Computed values

Na3AuS2 (space group R-3c) by r²SCAN+rVV10 => K0 33 GPa
tetragonal Rb2NiFeCl6 (space group No. 123) by r²SCAN+U+rVV10 => formation energy ΔEcp relative to the most competing phases 28 meV per atom
trigonal germanium monophosphide (space group No. 156) by r²SCAN+D4 => V/N 22.1 A^3/atom [measured: GeP (C2/m): volume 20.75 Å³/atom (90 K, diffraction)]
rhombohedral KH3F4 (space group No. 167) by DFT (PBE) => ΔHf -1.98 eV per atom [measured: formation enthalpy -1577 kJ/mol, or -2.043 eV/atom (298.15 K, National Bureau of Standards evaluated thermochemical data)]
KNa2VO4 (space group I-42m) by DFT (r2SCAN) => mass density 2.78 g/cm3, cohesive energy of the solid 4.74 eV per atom
Sr2ZnN2 (space group I4/mmm) by hybrid DFT (HSE06) => calculated direct gap Eg^dir 1.69 eV
tetragonal CsCl·2H2O (space group No. 99) by r²SCAN+rVV10 => ΔHf -1.37 eV per atom
rhombohedral KLi2WO3F3 (space group No. 146) by r²SCAN+rVV10 => V/N 11.8 A^3/atom